crystal  space group  theory  volume [Å³ per atom]  experimental value
hcp Re  P6₃/mmc  PW91  15.1  volume = 14.71 Å³/atom (diffraction)
Si  -  GGA-PBEsol  20.1  volume = 20.02 Å³/atom (diffraction)
zinc-blende HgTe  -  PBE+D4  35.7  volume = 33.70 Å³/atom (diffraction)
chalcopyrite CuInS₂  I4̄2d  PET-OMat-S+D3(BJ) (machine-learned potential)  20.9  volume = 21.22 Å³/atom (diffraction)
PtNiGeSi  P21/m  GGA-PBE  14.6  -
In₃Al₃SbP₅  Cm  DFT-LDA  23.7  -
Rb₄SeS₄  P4̄3m  MACE-MPA-0 (machine-learned potential)  35.8  -
Mg₂Cd₂Zn₂SO₅  Cm  PBE+D3(BJ)  14.9  -